First-principles data

* CuZnO2 [R-3m], at 12 GPa: HSEsol maximum local spin moment 0.629 μ_B
* KFeAs3O9 [R3, rhombohedral]: PBE+U maximum local spin moment 3.760 μ_B
* CsMn2F6 [Fd-3m, cubic]: DFT-r2SCAN maximum local spin moment 4.240 μ_B
* Li2MnV3O8 [R3m, rhombohedral]: DFT-PBE maximum local spin moment 4.407 μ_B
* MnGe3Se3Te [P4/mmm]: DFT-PBEsol (remark: not the ground state) maximum local spin moment 4.171 μ_B
* KMnPtF5 [Imma]: DFT-r2SCAN maximum local spin moment 4.590 μ_B
* MnGa4 [Im-3m]: PBE+rVV10L maximum local spin moment 1.210 μ_B [lab value: ordered moment = 0.8 μB (cubic PtHg4 type, for Mn, 1.5 K, neutron powder diffraction)]
* rutile MnF2 [P42/mnm, tetragonal]: LDA+U (remark: not the ground state) maximum local spin moment 4.681 μ_B [lab value: ordered moment = 5 μB (rutile, for Mn)]
* CdMnTe2 [Cm]: PW91 maximum local spin moment 4.087 μ_B
* MnBi2Te4 [R-3m, rhombohedral]: LAK maximum local spin moment 4.363 μ_B [lab value: ordered moment = 4.04 μB (for Mn, 10 K, neutron powder diffraction)]
* ZrFe4Sb2 [P42/mnm, tetragonal]: DFT-PBE maximum local spin moment 2.120 μ_B
* Fe2PSe5 [Imma, orthorhombic]: DFT-PBEsol (remark: doubtful) maximum local spin moment 2.136 μ_B
* CoTeO2F2 [C2/c, monoclinic]: DFT-r2SCAN maximum local spin moment 2.740 μ_B
* CrF3 [R-3c, rhombohedral], spins alternating (10-10) planes: PBEsol+U maximum local spin moment 2.861 μ_B [lab value: CrF3 (rhombohedral VF3 type, R-3c): ordered moment = 3 μB (for Cr, neutron diffraction)]
* CrSBr [Pmmn, orthorhombic], at 6 GPa: DFT-PBEsol maximum local spin moment 2.735 μ_B [lab value: CrSBr (Pmmn): ordered moment = 3.09 μB (for Cr, at 1.8 K, by neutron diffraction, on a powder)]
* CoCuRh4O8 [F-43m]: DFT-PBEsol maximum local spin moment 2.292 μ_B
* Mn2ZrTiO6 [R3, rhombohedral], +1.5% biaxial strain in the (0001) plane, other dimensions held: DFT (LDA) maximum local spin moment 4.242 μ_B, elastic strain energy 6.265 meV per atom, avg. in-plane stress (+ = tension) 6.544 GPa
* Ba2Cu2CrO5 [Immm, orthorhombic]: DFT-r2SCAN maximum local spin moment 3.300 μ_B
* Mn2SSe [P4mm, tetragonal]: rVV10 maximum local spin moment 3.370 μ_B
* NaCoF4 [Cmmm]: DFT-PBEsol maximum local spin moment 3.090 μ_B
* K5BaCrAs4 [Cc]: DFT-PBE maximum local spin moment 1.400 μ_B
* ZnMn2O4 [Imma, orthorhombic], -1% biaxial strain in the (001) plane: DFT (LDA) maximum local spin moment 4.465 μ_B
* cubic perovskite EuTiO3, at 12 GPa: DFT-PBE maximum local spin moment 6.858 μ_B
* ferberite (FeWO4) [P2/c], +2% uniaxial strain along [001]: DFT-r2SCAN maximum local spin moment 3.724 μ_B [lab value: FeWO4 (P2/c): ordered moment = 4.75 μB (for Fe, at 30 K, by neutron diffraction, on a powder)]
* Mn6SnBi [P-6m2], -3% biaxial strain in the (11-20) plane, other dimensions held: DFT (LDA) maximum local spin moment 1.919 μ_B
* La2Sc2FeRh [Pnma, orthorhombic]: DFT-PBE maximum local spin moment 1.210 μ_B
* Co3Zn2O8 [P63mc], -0.5% biaxial strain in the (0001) plane: DFT-PBEsol maximum local spin moment 0.602 μ_B, elastic strain energy 0.691 meV per atom, avg. in-plane stress (+ = tension) -1.706 GPa
* CdCl2-type CoCl2 [R-3m, rhombohedral], -0.8% uniaxial strain along [11-20]: vdW-DF-C09 maximum local spin moment 2.463 μ_B, elastic strain energy 0.119 meV per atom, σ (uniaxial, tension positive) -0.298 GPa [lab value: unstrained CoCl2 (rhombohedral, R-3m): ordered moment = 3.1 μB (for Co, neutron diffraction)]
* BaCo2Sb2 [P4/nmm]: DFT-PBE maximum local spin moment 0.880 μ_B
* InNiHfF7 [Cmcm, orthorhombic]: DFT-r2SCAN maximum local spin moment 1.790 μ_B
* TiVO4 [Cm, monoclinic], +3% uniaxial strain along [010]: DFT (LDA) maximum local spin moment 0.959 μ_B
* B2 NiGa [Pm-3m], on the lattice of NiAl: revTPSS maximum local spin moment 0.000 μ_B, Poisson's ratio νH in the Hill approximation 0.363